Simulation summary

When ordered LiCd0.5Zn0.5P (space group R3m) (-1% biaxial strain in the (0001) plane) is calculated with rSCAN, the calculated direct gap E_g,dir is 1.527 eV.
We ran r²SCAN on β-BeO (+2% biaxial strain in the (001) plane, other dimensions held) and found that its static dielectric constant is 7.2. Measurements on unstrained BeO (P63mc) find a static permittivity of 6.7 (ceramic).
We ran r2SCAN+D3(BJ) on PbSiAs2 (space group R3m) (at 1.5 GPa) and found that its lattice parameter a is 3.833 Å, its cell parameter along the c axis is 25.69 Å, its calculated density is 5.868 g cm⁻³, its average nearest-neighbor distance is 2.429 Å, its shortest As–X distance (X in the first shell) is 2.290 Å and its longest center-to-vertex distance in the As coordination polyhedron is 2.433 Å.
We ran PBE on RuNi6Al (space group P4/mmm) (+1.6% uniaxial strain along [110], other dimensions held) and found that its average nearest-neighbor distance is 2.542 Å, its shortest Ni–X distance (X in the first shell) is 2.541 Å and its longest center-to-vertex distance in the Ni coordination polyhedron is 2.569 Å.
When ZrHfN2 (space group P4/mmm) is calculated with MACE-MPA-0 (machine-learned potential), the elastic stiffness constant C44 is 99.59 GPa, the Poisson's ratio (Voigt–Reuss–Hill average) is 0.298, the speed of sound (longitudinal, polycrystalline) is 6.463 km s⁻¹, the speed of sound (shear waves, polycrystal) is 3.466 km s⁻¹ and the elastic Debye temperature θ_D is 504.2 K.
We ran r²SCAN on β-SiC (+1% uniaxial strain along [001]) and found that its calculated bandgap is 1.66 eV. Experimentally, unstrained SiC (F-43m) has a band gap of 2.3 eV.
When Li6SiWO8 (space group Pm) is calculated with PBE, the cell volume per atom is 10.9 Å^3/atom.
We ran PBE on a 2D sheet of C (+3% uniaxial strain along a shortest lattice vector) and found that its ionization energy is 4.54 eV.